SevenNet-0 (machine-learned potential) predicts that zinc-blende GaAs (F-43m) (+1.5% biaxial strain in the (001) plane) has an average volume per atom of 24.1 Å3/atom. Measurements on unstrained GaAs (F-43m) find a volume of 22.59 Å³/atom (diffraction).

r2SCAN gives orthorhombic ordered Hf$_{0.25}$Zr$_{0.75}$O$_2$ (C222) a length of lattice vector a of 5.665 Å, a length of lattice vector b of 10.65 Å, a unit-cell parameter c of 5.665 Å, a mass per unit volume of 5.637 g/cm³ and a nearest-neighbor distance averaged over all atoms of 2.065 Å.

PBEsol predicts that rhombohedral ordered SnS$_{1.75}$Te$_{0.25}$ (R3m) ((0001) in-plane biaxial strain of -1%) has a strain perpendicular to the (0001) plane of 0.478 %.

PBE gives Sn2Si3C5 (P3m1) a length of lattice vector a of 3.298 Å, a unit-cell parameter c of 13.59 Å, a mass per unit volume of 4.952 g/cm³ and a nearest-neighbor distance averaged over all atoms of 1.963 Å.

PBEsol gives tetragonal CdSnO$_2$Se (P4/mmm) an average volume per atom of 17.5 Å3/atom.

r2SCAN gives hexagonal Laves phase YOs$_2$ (under biaxial strain of -4.5% in the (0001) plane, other dimensions fixed) (remark: doubtful) a total energy per atom referenced to zero strain of 138.1 meV atom⁻¹.

PBEsol predicts that monoclinic MgPdTe$_4$ (P2$_1$/c) has an average volume per atom of 26.4 Å3/atom.

PBE+D3(BJ) gives rhombohedral MoS$_2$ (-1% [0001] uniaxial strain) a computed minimum direct band gap of 1.762 eV.

LDA predicts that orthorhombic TiTaNbN$_3$ (Pmm2) (-2% [001] uniaxial strain) has a computed band gap of 0.00 eV.

rVV10 gives trigonal WZrSe$_2$Te$_2$ (P3m1) a computed band gap of 0.00 eV.

PBEsol predicts that trigonal ZrO$_2$ (P3$_1$21) has a mass per unit volume of 2.714 g/cm³, a nearest-neighbor distance averaged over all atoms of 1.956 Å, a length of lattice vector a of 6.197 Å, a unit-cell parameter c of 6.800 Å and a mean Zr-site bond distance (CN = 4) of 1.956 Å. Experiment gives ZrO2 (α, P21/c) a density of 5.68 g/cm³.

PBE gives hexagonal Ta$_5$N$_6$ (P6$_3$/mcm) (ε = +1.6% along [11$\bar{2}$0], all other strain components zero) (remark: doubtful) a DOS near E$_F$ (about ±0.4 eV) of 0.284 states/eV per atom.